Formula	Space group	Case	experiment	Method	Remark	Result
CrNiAs	#189	-	ordered moment 1.25 μB (powder, for Cr, neutron diffraction)	LDA	-	highest spin magnetic moment among all atomic sites 2.985 μB
Gd2O2Se	#164	uniaxial strain ∥ [0001]: +1.5%, transverse dimensions constant	-	HSE06	-	highest spin magnetic moment among all atomic sites 6.875 μB
MnS	#36	ε_[100] = +1.5%, uniaxial	unstrained MnS (α, Fm-3m): ordered moment 5 μB (for Mn, low temperature, neutron diffraction)	PBEsol	-	highest spin magnetic moment among all atomic sites 3.789 μB; strain energy 0.592 meV/atom; uniaxial stress (+ tensile, − compressive) 0.766 GPa
HfTi2TaO8	Pm	on the lattice of HfTi2VO8	-	HSE06	-	highest spin magnetic moment among all atomic sites 0.361 μB
AgCo7O8	R-3m	+1.5% uniaxial strain along [0001]	-	PBE	-	highest spin magnetic moment among all atomic sites 2.434 μB; strain energy 0.598 meV/atom; uniaxial stress (+ tensile, − compressive) 1.280 GPa
MnVAs2Br2	Pm	-	-	PBEsol	-	highest spin magnetic moment among all atomic sites 2.953 μB
Na2CoO2	#15	-	-	PBE+U	-	highest spin magnetic moment among all atomic sites 2.620 μB
MnBi2Te4	-	two-dimensional crystal, biaxial strain ε∥ = +3%	-	PBE	-	highest spin magnetic moment among all atomic sites 4.097 μB
FeNiTi2O6	#146	biaxially strained by +2% in the (0001) plane	-	PBE	-	highest spin magnetic moment among all atomic sites 3.664 μB; strain energy 8.356 meV/atom; avg. in-plane stress (+ = tension) 6.656 GPa
Ca3PtVO6	R-3c	-	-	r²SCAN	-	highest spin magnetic moment among all atomic sites 2.520 μB
NaLaVO4	#107	AFM stacking of FM (001) layers	-	PBE	-	highest spin magnetic moment among all atomic sites 0.667 μB; energy relative to the solution obtained from ferromagnetic initial spins 5.25 meV per V atom
K2CoPdF6	#123	-	-	PBEsol	-	highest spin magnetic moment among all atomic sites 2.504 μB
FeVO4	#63	fixed FePO4 cell	unstrained FeVO4 (P-1): ordered moment 4.51 μB (for Fe, the largest of three sites, along the ellipse's major axis, at 2 K, by neutron diffraction)	r²SCAN	-	highest spin magnetic moment among all atomic sites 4.107 μB
Ni4TiGeO8	#216	-	-	r²SCAN	not the ground state	highest spin magnetic moment among all atomic sites 1.636 μB
ordered Eu3O2Cl1.5Br0.5	#31	-	-	PBE+U	-	highest spin magnetic moment among all atomic sites 6.750 μB
As2FeAlO6	#25	-	-	rev-vdW-DF2	-	highest spin magnetic moment among all atomic sites 3.828 μB